According to r2SCAN, CuNi15Th16N32 (I4/m) has a volume of 12.8 Å³ per atom.

According to r2SCAN, Lu$_{3}$NbO$_{7}$ (P1, No. 1) has a formation energy of -3.54 eV per atom.

At the DD-RSH-CAM with spin-orbit coupling level, Ag2Al2Te3Se (C2) shows a theoretical excess of the least direct gap over the band gap by DD-RSH-CAM of 0.00 eV.

At the HSE06 level, KCuHfSe$_{3}$ (P2$_{1}$/m, No. 11) shows a theoretical band gap of 1.21 eV. Experimentally, KCuHfSe3 (P21/m) has a band gap of 1.3 eV (powder, diffuse reflectance).

At the r2SCAN level, the (201) PtBe surface (P4/mmm, No. 123) shows a work function of 4.88 eV.

At the r2SCAN level, the (110) surface of half-Heusler MgNiSb (F-43m) (no spin) shows a surface energy of 1.10 J/m².

According to r²SCAN+rVV10, the neutral arsenic vacancy ($\mathrm{V_{As}}$) in CsAsS (R$\bar{3}$, No. 148) has a change of the net moment by a vacancy of 1 μB.

According to r2SCAN, the (001) surface of Ti2Re (I4/mmm) has a surface energy of 1.64 J/m².

At the r2SCAN level, Bi$_{2}$Nb$_{3}$S$_{6}$ (P6$_{3}$/mcm, No. 193) shows a formation energy of -1.06 eV per atom.

According to the study of a defect (r²SCAN, against HSE06's band edges), interstitial H in BaTe (Cmcm) has a defect's formation energy in mid-gap, under the growth that favours it of 1.81 eV.

According to r2SCAN, W$_{2}$Al (P4/nmm, No. 129) has a shear modulus of 119 GPa and a Young's modulus of 304 GPa.

According to r2SCAN, Li$_{2}$ScZrPd$_{2}$ (P4mm, No. 99) (remark: the magnetic order is undecided) has a net magnetic moment of 0.00 μB per atom.

According to r2SCAN, the (0001) surface of Ba3Sn2Te6 (R-3c) has a surface energy of 0.24 J/m².

At the HSE06 level, orthorhombic MgB$_{12}$C$_{2}$ shows a theoretical band gap of 2.94 eV.

According to r2SCAN, LiY$_{2}$Mg$_{10}$Si (P4/nmm, No. 129) has a volume of 22.9 Å³ per atom.

According to r2SCAN, Ca$_{4}$SiS$_{2}$ (Cmmm, No. 65) has a formation energy of -1.33 eV per atom.

According to r2SCAN, DyPaO$_{4}$ (I4$_{1}$/amd, No. 141) has a formation energy of -4.04 eV per atom.

According to r2SCAN, the (210) CaMg$_{7}$O$_{8}$ surface (Fm$\bar{3}$m, No. 225) has a surface energy of 1.59 J/m².

At the r2SCAN level, Ba5Ag2(TeO6)(PO4)2 (R-3m) shows a formation energy of -2.47 eV per atom.

At the r²SCAN, from the Fermi surface level, ScTi$_{3}$Ni$_{12}$ (P$\bar{6}$m2, No. 187) shows a mean plasma frequency of 2.20 eV.

According to r²SCAN+rVV10, YNiCl (R$\bar{3}$m, No. 166) has a density of 4.60 g/cm³, an energy above competing phases of 231 meV/atom, a cohesive energy of 4.69 eV/atom and a states at Fermi level of 0.29 per eV per atom.

At the r2SCAN level, LuO(OH) (Pmn21) shows a net magnetic moment of 0.00 μB per atom.

At the r2SCAN level, GdAl$_{23}$GeSi$_{5}$O$_{48}$ (P1, No. 1) shows a density of 3.87 g/cm³ and an energy above competing phases of 66 meV/atom.

At the PBEsol level, Sc$_{3}$Ni$_{6}$Si$_{2}$ (Im$\bar{3}$m, No. 229) shows a mean energy of a set of vacancies of 1.95 eV.

At the r²SCAN+rVV10 level, InBe<sub>2</sub>AgTe<sub>4</sub> (I-4, #82) shows a bulk modulus of 53 GPa.

At the r²SCAN+D4 level, ZrNbTe$_{4}$ (P2/m, No. 10) shows a density of 6.60 g/cm³, an energy above competing phases of 45 meV/atom and a states at Fermi level of 0.52 per eV per atom.

According to r2SCAN, Hg2GeSiP4 (I-4) has a net magnetic moment of 0.00 μB per atom.

According to r2SCAN, Th$_{3}$As$_{5}$S (C2/m, No. 12) has a density of 8.55 g/cm³, an energy above competing phases of -5 meV/atom, a cohesive energy of 5.34 eV/atom and a states at Fermi level of 0.21 per eV per atom.

According to r2SCAN, Ba2RhH6 (Fm-3m) has a formation energy of -0.65 eV per atom.

At the r2SCAN level, Rh2TiIn (P4/mmm) shows a formation energy of -0.67 eV per atom.

At the r2SCAN level, the (210) LiPd$_{2}$Al surface (Fm$\bar{3}$m, No. 225) shows a surface energy of 1.50 J/m².

According to r2SCAN, YCo$_{4}$Al (Cccm, No. 66) has a density of 6.70 g/cm³, a cohesive energy of 4.65 eV/atom and a states at Fermi level of 0.748 per eV per atom.